{"compound": "ZnHfMg", "space_group": "P4/nmm, tetragonal", "method": "HSE", "lowest Γ-point phonon frequency excluding acoustic modes (imaginary reported as negative) [cm^-1]": 91.26}
{"compound": "BaCa2I2Br4", "space_group": "C2", "method": "r²SCAN", "volume [Å³/atom]": 39.6}
{"compound": "V3HfP2", "space_group": "I4mm, tetragonal", "method": "r²SCAN", "formation enthalpy [eV per atom]": -0.93}
{"compound": "HgMgS2", "space_group": "P-4m2, tetragonal", "method": "HSE", "calculated band-gap energy [eV]": 1.98}
{"compound": "SnZn4Te5", "space_group": "R-3m, rhombohedral", "method": "PET-MAD-S 1.6 (machine-learned potential)", "formation enthalpy [eV per atom]": -0.26}
{"compound": "GaAl2NP2", "space_group": "P3m1", "system": "-0.5% biaxial strain in the (0001) plane", "method": "vdW-DF-C09", "remark": "doubtful: the gap is so narrow that the bands may be crossed or inverted", "calculated direct gap E_g,dir [eV]": 0.048}
{"compound": "Ga2Zr3Nb", "space_group": "Fmm2, orthorhombic", "method": "MACE-MPA-0 (machine-learned potential)", "formation enthalpy [eV per atom]": -0.41}
{"compound": "Cu4RhFe", "space_group": "Amm2, orthorhombic", "method": "HSE", "calculated band-gap energy [eV]": 0.00}
{"compound": "HfBa6O8", "space_group": "Fm-3m, cubic", "method": "LDA", "volume [Å³/atom]": 19.8}
{"compound": "LaSc2InN4", "space_group": "I4/mmm", "method": "HSE", "calculated direct gap E_g,dir [eV]": 1.170}
{"compound": "Y2SrO4", "space_group": "Fd-3m, cubic", "method": "GAM", "highest phonon frequency at q = 0 for the cell used in the calculation [cm^-1]": 541.1, "VRH Poisson's ratio": 0.321, "polycrystalline longitudinal sound velocity [km s⁻¹]": 5.944, "polycrystalline shear wave velocity [km s⁻¹]": 3.053, "θ_D from elastic constants [K]": 394.6, "measured": "Y2SrO4 (Pnma): longitudinal speed of sound 6.175 km/s (polycrystal, 99% dense, ultrasonic pulse-echo), transverse speed of sound 3.479 km/s (polycrystal, 99% dense, ultrasonic pulse-echo), Debye temperature 471 K (ceramic, from elastic constants, ultrasonic pulse-echo)"}
{"compound": "LiSe8", "space_group": "C2/m, monoclinic", "method": "LDA", "volume [Å³/atom]": 23.6}
{"compound": "Cs2SICl3Br2", "space_group": "Fmm2, orthorhombic", "method": "HSE", "remark": "doubtful: it includes the strain energy of another functional's geometry", "ΔH_mix relative to Cs2SCl4Br2 (I4/mmm) and Cs2SI4Br2 (I4/mmm) [meV per atom]": 10.51}
{"compound": "Ga3B4P7", "space_group": "I-4m2, tetragonal", "system": "-3% (100) biaxial strain", "method": "GGA-PBEsol", "remark": "without LO-TO splitting", "highest phonon wavenumber at q = 0 (without LO–TO splitting) [cm^-1]": 732}
{"compound": "W3Ti", "space_group": "Fm-3m, cubic", "method": "PET-OMAD-S (machine-learned potential)", "Voigt–Reuss–Hill shear modulus [GPa]": 70.49, "aggregate Young's modulus Y (VRH) [GPa]": 192.7, "single-crystal elastic constant C11 [GPa]": 331.2, "single-crystal elastic constant C12 [GPa]": 195.6, "single-crystal elastic constant C44 [GPa]": 72.33, "VRH Poisson's ratio": 0.367}
{"compound": "HgBaSe2", "space_group": "Amm2, orthorhombic", "system": "under uniaxial strain of +2% in the [100] direction", "method": "r²SCAN", "longest center-to-vertex distance in the Se coordination polyhedron [Å]": 2.664, "average Poisson strain [%]": -0.529}
{"compound": "Ca3BaO4", "space_group": "P4/mmm, tetragonal", "method": "HSE", "volume [Å³/atom]": 16.0}
{"compound": "CsAlC2S2O4", "space_group": "P-1", "method": "HSE", "mean shortest distance from S to any other atom [Å]": 1.758}
{"compound": "Ag2Ba2SeTeBr2", "space_group": "P4mm, tetragonal", "method": "HISS+SOC", "electron effective mass m* [m_0]": 0.35}
{"compound": "PbZnO2", "space_group": "Pnma", "system": "at 8 GPa", "method": "B3LYP", "volume [Å³/atom]": 14.6}
{"compound": "GaZnTi6", "space_group": "Pm-3, cubic", "method": "PET-OMAD-S (machine-learned potential)", "lowest Γ-point phonon frequency excluding acoustic modes (imaginary reported as negative) [cm^-1]": 138.7}
{"compound": "PtIrMo6", "space_group": "Pm-3, cubic", "method": "r²SCAN", "volume [Å³/atom]": 15.5}
{"compound": "Mo2Hf2CN2", "space_group": "Imm2, orthorhombic", "method": "r²SCAN+SOC", "formation enthalpy [eV per atom]": -0.82}
{"compound": "GaInSe2I2", "space_group": "Cm, monoclinic", "system": "-0.75% (010) biaxial strain", "method": "r²SCAN+D3(BJ)", "longest center-to-vertex distance in the In coordination polyhedron [Å]": 2.688, "out-of-plane strain ε_⊥ for the (010) orientation [%]": 0.229}